Compound; Symmetry; Theory; Volume [Å³ per atom]; measured
trirutile CoTa2O6; -; PET-OMat-S (machine-learned potential); 11.8; volume 11.43 Å³/atom (diffraction)
In2Al3AsSb4; R3m; MACE-MPA-0 (machine-learned potential); 30.9; -
HfZrTiSiO8; I-4m2; MACE-MPA-0 (machine-learned potential); 11.9; -
Sn2GeS3Se3; P31m; PBE+D3(BJ); 23.1; -
SiGeO4; P63mc; rigid-ion Morse (force field); 18.9; -
Sn2S3Se; Pm; PBE+D3(BJ); 23.3; -
B27 TiSi; -; r2SCAN; 14.7; -
ThScAs2; P4/mmm; PBEsol; 23.9; -
GeSc2Se2Te2; Pmm2; MACE-MPA-0 (machine-learned potential); 26.8; -
CuPt-type InGaP2; -; PET-OMAD-S+D3(BJ) (machine-learned potential); 22.1; -
BiSbSe3; R3m; PET-OMat-S+D3(BJ) (machine-learned potential); 27.4; -
LiC; Immm; PET-MAD-S 1.6 (machine-learned potential); 11.8; volume 11.99 Å³/atom (diffraction)
C; R-3m; LDA; 9.0; C (Fd-3m): volume 5.67 Å³/atom (313 K, diffraction)
MoRu; P-6m2; PBEsol; 14.3; -
zinc-blende SiGe; F-43m; LAK; 22.2; -
ZrTiSi2; P21/m; LDA; 15.6; -